{"compound": "Ba₃In₂O₆", "space_group": "I4/mmm", "method": "r²SCAN", "volume [Å³ per atom]": 17.4, "experiment": "volume 17.33 Å³/atom (diffraction)"}
{"compound": "LiSrLaHf₃O₉", "space_group": "P3m1", "method": "MACE-MPA-0 (machine-learned potential)", "formation energy from the elements [eV/atom]": -3.42}
{"compound": "Ba₂PbGeF₁₂", "space_group": "C2/m", "method": "SCAN", "average electron effective mass [m_0]": 1.35}
{"compound": "Ga₄As₂N₃Sb₃", "space_group": "Cm", "method": "PET-MAD-S 1.6 (machine-learned potential)", "remark": "without LO-TO splitting", "highest Γ-point phonon frequency [cm^-1]": 732}
{"compound": "Mg₃CTe", "space_group": "Pm3̄m", "system": "biaxially strained by +0.8% in the (001) plane", "method": "GGA-PBE", "strain-induced change in total energy [meV/atom]": 0.761, "average in-plane stress (σxx + σyy)/2 (tensile > 0) [GPa]": 1.049}
{"compound": "ordered WTaSe₃.₅Te₀.₅", "space_group": "P3m1", "method": "rev-vdW-DF2", "ρ [g/cc]": 8.915, "average nearest-neighbour interatomic distance [angstrom]": 2.593, "cell length a [angstrom]": 3.404, "c-axis lattice parameter [angstrom]": 26.17, "mean Ta-site bond distance (CN = 6) [angstrom]": 2.597}
{"compound": "Ag₂In₄Sn", "space_group": "I4mm", "system": "biaxially strained by +0.8% in the (100) plane", "method": "r²SCAN", "mean density of states in a window of roughly ±0.2 eV centred on EF [states/eV per atom]": 0.409}
{"compound": "Fe₂PtNi₂", "space_group": "Cm", "method": "GGA-PBEsol", "mean density of states in a window of roughly ±0.2 eV centred on EF [states/eV per atom]": 0.904, "spin polarisation of the electronic states near the Fermi level [%]": -55.52, "maximum local spin moment [Bohr magnetons]": 2.652}
{"compound": "CuAu-ordered In₀.₅Ga₀.₅P", "system": "biaxially strained by +1.5% in the (001) plane", "method": "GGA-PBE", "cell length a [angstrom]": 4.101, "c-axis lattice parameter [angstrom]": 5.684, "ρ [g/cc]": 4.281, "average nearest-neighbour interatomic distance [angstrom]": 2.463, "shortest bond length from Ga to its first coordination sphere [angstrom]": 2.430, "distance from Ga to its farthest first-shell neighbor [angstrom]": 2.430}
{"compound": "Li5AgO2S", "space_group": "P4/mmm", "method": "MACE-MPA-0 (machine-learned potential)", "polycrystalline shear modulus in the Voigt-Reuss-Hill approximation [GPa]": 31.64, "Young's modulus (Voigt–Reuss–Hill average) [GPa]": 79.82, "single-crystal elastic constant C11 [GPa]": 95.11, "single-crystal elastic constant C12 [GPa]": 17.98, "single-crystal elastic constant C13 [GPa]": 42.35, "single-crystal elastic constant C33 [GPa]": 119.4}
{"compound": "hcp Co", "space_group": "P63/mmc", "method": "r²SCAN", "mean density of states in a window of roughly ±0.2 eV centred on EF [states/eV per atom]": 0.788, "spin polarisation of the electronic states near the Fermi level [%]": -68.64, "maximum local spin moment [Bohr magnetons]": 1.771, "experiment": "ordered moment 1.71 μB (powder, for Co)"}
{"compound": "Mn₂CoNi", "space_group": "P2/m", "system": "biaxially strained by -1.2% in the (001) plane", "method": "GGA-PBEsol", "volume [Å³ per atom]": 10.0}